Within r²SCAN, substitutional Ag on the Cu site in tetragonal Y5CuTe4 [I4/m] (1 in 4) is found to have a lattice parameter a of 9.660 Å, a cell parameter along the c axis of 6.125 Å, an average of the 6 shortest interatomic distances from the doping site of 2.993 Å and a relative change in volume per atom of 0.424 %.

Within optB88-vdW, substitutional La on the Nb site in anti-NiAs-type NbN (1 in 18) is found to have a D(E) averaged from about 0.4 eV below to about 0.4 eV above EF of 0.273 states/eV per atom.

A (11-20)-oriented surface of rhombohedral NiCuF6 [R-3] (12.2 Å film) was studied in r²SCAN+rVV10 (remark: doubtful: the run may have ended in a false, metastable or unconverged electronic or spin state), where its magnetization M equals 0.4 μB per atom.

Substitutional Y on the Sr site in orthorhombic perovskite SrHfO3 [Pnma] (1 in 8) was studied in HSE, where its calculated largest energy gap near the Fermi level equals 5.882 eV and its calculated energy of the lowest unoccupied state relative to the highest occupied state equals 0.000 eV. Measurements on SrHfO3 (Pnma) find a band gap of 6.1 eV (film, spectroscopic ellipsometry).

Within GGA-PBEsol, orthorhombic Y6CoCu5 [Immm] is found to have a mean atomic volume of 20 Å³/atom.

trigonal VSnGe [P3212] was studied in PET-OMat-S (machine-learned potential), where its Hill shear modulus equals 64.65 GPa, its VRH Young's modulus equals 164.6 GPa, its highest zone-center phonon frequency of the computed cell equals 246.1 1/cm, its enthalpy of mixing ΔH_mix from the P6222 end members VGe2 and VSn2 equals 42.22 meV per atom, its Hill-averaged Poisson ratio equals 0.273 and its speed of sound (longitudinal, polycrystalline) equals 5.165 km s⁻¹.

The (110) surface of Zr5Zn4Ga [P4/mmm] (8.7 Å film) was studied in HSE, where its work function Φ equals 3.9 eV.

Within r²SCAN, Ga substituting for Al (site 2 of 2) in MnFeAl2 [I-4m2] (1 in 18) is found to have a lattice parameter a of 3.664 Å, a cell parameter along the c axis of 7.940 Å, an average of the 12 shortest interatomic distances from the doping site of 2.667 Å and a relative change in volume per atom of -0.007 %.

Substitutional Pb on the Tl site in trigonal LaPdTl [P31m] (1 in 9) was studied in optPBE-vdW, where its D(E) averaged from about 0.4 eV below to about 0.4 eV above EF equals 0.639 states/eV per atom.

Within PBEsol+DMFT, substitutional O on the N site (site 1 of 2) in trigonal Mn2N [P-31m] (1 in 9) is found to have a largest long-lived d-shell local moment in the paramagnetic state of 3.502 μ_B and a highest instantaneous on-site magnetic moment of the d electrons of 3.738 μ_B.

The (110) surface of Ba4P2O [Cmce] (6.5 Å film) was studied in HSE, where its calculated bandgap energy equals 1.3 eV.

Within MACE-MPA-0 (machine-learned potential), cubic Sc6Sn2O [Fm-3m] is found to have a mean atomic volume of 20 Å³/atom.

A (101)-oriented surface of tetragonal La5Ag4Sn [P4/mmm] (14.6 Å film) was studied in HSE (remark: doubtful: it includes the strain energy of another functional's geometry), where its surface energy γ equals 0.9 J/m2.

Within GGA-PBEsol, trigonal Fe2CoNi3 [P-3m1] is found to have a mean atomic volume of 11 Å³/atom.

Sr2Pb4Te3Se3 [C2/m] was studied in GLLB-SC (remark: doubtful), where its harmonic mean of the directional hole effective masses equals 0.263 m₀.

The (10-11) surface of Mg2Pd3Sn3 [P63/mcm] (10.9 Å film) was studied in r²SCAN, where its mean nearest-neighbour distance equals 2.677 Å, its height difference between the highest and lowest nuclei in the film equals 10.73 Å and its min. internuclear distance equals 2.581 Å.